Simulation summary

PBEsol gives orthorhombic Fe₃Co₄Pt (Cmmm, #65) (-1.2% uniaxial strain parallel to [001]) a net spin moment of 1.9 Bohr magnetons per atom.

PBE predicts that monoclinic ordered Mg₀.₂₅Zn₀.₇₅O (Cm, #8) (under biaxial strain of +3% in the (001) plane) has a theoretical lowest direct bandgap of 1.101 eV. Experiment gives Mg0.25Zn0.75O (alloy, P63mc) a band gap of 3.83 eV (film, optical absorption).

PBEsol predicts that orthorhombic SnGe₂Te₃ (Immm, #71) (remark: doubtful: the gap is so narrow that the bands may be crossed or inverted) has a theoretical lowest direct bandgap of 0.022 eV.

r²SCAN predicts that monoclinic ordered Hg₀.₇₅Zn₀.₂₅S₀.₇₅Se₀.₂₅ (Pm, #6) (constrained to the Cd₃ZnS₃Se lattice) has a theoretical lowest direct bandgap of 0.294 eV.

PBEsol predicts that Bi-IV (Cmce) (-0.75% biaxial strain in the (100) plane) has a longest center-to-vertex distance in the Bi coordination polyhedron of 3.692 Å and a lattice strain Δd/d_0 of the (100) planes of 0.874 %.

PBEsol gives monoclinic Ti₃VO₈ (C2/m, #12) (+3% uniaxial strain parallel to [010]) an average volume per atom of 10 Å³/atom.

PBEsol predicts that an isolated sheet of PtSSe (+1.6% in-plane biaxial strain) has an avg. NN distance r_NN of 2.441 Å, an out-of-plane distance between the outermost atoms of 2.458 Å, a minimum first-shell distance around Pt of 2.419 Å and a longest center-to-vertex distance in the Pt coordination polyhedron of 2.483 Å.

RPBE predicts that rhombohedral ordered Hf₀.₄Zr₀.₆O₂ (R3̄m, #166) has a harmonic mean of the directional hole effective masses of 0.714 m_e.

MACE-MPA-0 (machine-learned potential) predicts that Cd3MgS2Se2 (P3m1) has a shear modulus (VRH average) of 15.06 GPa, an isotropic Young's modulus in the Voigt–Reuss–Hill (VRH) scheme of 40.73 GPa, an elastic tensor component C11 of 66.81 GPa, an elastic tensor component C12 of 39.22 GPa, an elastic tensor component C13 of 30.87 GPa and an elastic tensor component C33 of 77.66 GPa.

PBE+U predicts that RbSr2V3O10 (P4/mmm) has an a of 3.764 Å and a cell length c of 15.10 Å.

PBEsol predicts that YSc2Ga3N6 (Cm) has a formation energy of -1.0 eV atom⁻¹.

HSE06@PBE predicts that trigonal K₂As₂SnS₆ (P3̄, #147) (constrained to the Tl₂As₂SnS₆ lattice) has a theoretical electronic band gap of 2.1 eV. As measured, K2As2SnS6 (P-3) has an optical gap of 1.89 eV (at an unstated temperature, by diffuse reflectance, on a powder).

r²SCAN gives an isolated sheet of diphosphorus triselenide (uniaxial ΔL/L_0 = +1% along the in-plane direction orthogonal to a shortest lattice vector) an electron affinity χ of 3.6 eV.

HSE06@PBE predicts that rhombohedral GaBAs₂ (R3m, #160) has a theoretical lowest direct bandgap of 0.889 eV.

PET-OMat-S (machine-learned potential) gives monoclinic ordered Zr₀.₅Ti₀.₅Ge₀.₇₅Si₁.₂₅ (C2, #5) an average volume per atom of 16 Å³/atom.

PBEsol gives monoclinic ordered Hf₀.₂₅Zr₀.₇₅N (C2/m, #12) a bulk modulus K of 273 GPa.